Crystal & Symmetry & System & Theory & Remark & Result & measured \\
\hline
AlSc$_2$InS$_6$ & R3 & - & MACE-MPA-0 (machine-learned potential) & - & Hill shear modulus 32.39 GPa; E$_{Hill}$ 85.62 GPa; elastic stiffness c11 126.9 GPa; elastic stiffness c12 66.56 GPa; elastic stiffness c13 53.28 GPa; elastic stiffness c33 122.3 GPa & - \\
10H-zinc monosulfide & P6$_3$mc & -1% axial strain in the [1$\bar{1}$00] direction & Stillinger-Weber (force field) & - & E$_{strain}$ 0.401 meV atom⁻¹; longitudinal stress in uniaxial tension (+) or compression (−) -0.661 GPa & - \\
Nb$_4$C$_3$Si & P6$_3$/mmc & -1% axial strain in the [0001] direction & r²SCAN & doubtful & electronic DOS in a window of about ±0.4 eV centered on the Fermi energy 0.366 states/eV per atom; E$_{strain}$ 1.078 meV atom⁻¹ & - \\
elemental tantalum & Im$\bar{3}$m & 10 GPa & GGA-PBE & - & electronic DOS in a window of about ±0.2 eV centered on the Fermi energy 1.281 states/eV per atom; ⟨v$_F$⟩ 6.245 10⁵ m/s; direction-averaged Drude plasma frequency 9.222 eV; mean ρ$_0$ × λ over crystal directions 4.072 10⁻¹⁶ Ω m² & Ta (Im-3m) at ambient pressure: plasma energy = 7.2 eV (295 K, Drude fit) \\
Pb$_2$SeTe & P2/m & ordered P2/m structure & GFN1-xTB (tight binding) & - & mean atomic volume 28.0 Å³/atom & - \\
Pb2ZrSnO6 & P4/mmm & - & revPBE & - & effective mass of electrons 0.33 m₀ & - \\
TiZrSi$_2$ & Pmmm & 8 GPa & GGA-PBEsol & doubtful: the k-mesh, or the interpolation on it, may be too coarse & electronic DOS in a window of about ±0.2 eV centered on the Fermi energy 0.491 states/eV per atom; ⟨v$_F$⟩ 5.094 10⁵ m/s & - \\
Mg$_4$CuAs$_3$ & P$\bar{6}$m2 & - & GGA-PBE & - & calculated band gap 0.00 eV & - \\
Pd$_2$BaSb$_2$ & P4/mmm & - & PET-OMat-S (machine-learned potential) & without LO-TO splitting & highest-frequency Γ mode without LO–TO splitting 174 1/cm & - \\
Cd$_3$BeS$_2$Se$_2$ & P3m1 & (11$\bar{2}$0) in-plane biaxial strain of +1% & GGA-PBEsol & - & ε$_{zz}$ (z normal to the (11$\bar{2}$0) plane) -1.115 % & - \\
Zr$_3$CN & R3c & (0001) in-plane biaxial strain of +3% & GGA-PBEsol & - & mean atomic volume 15.2 Å³/atom & - \\
anti-Ruddlesden–Popper Ba$_4$As$_2$O & I4/mmm & - & GGA-PBEsol & - & elastic stiffness c33 77.46 GPa; elastic stiffness c44 17.25 GPa & - \\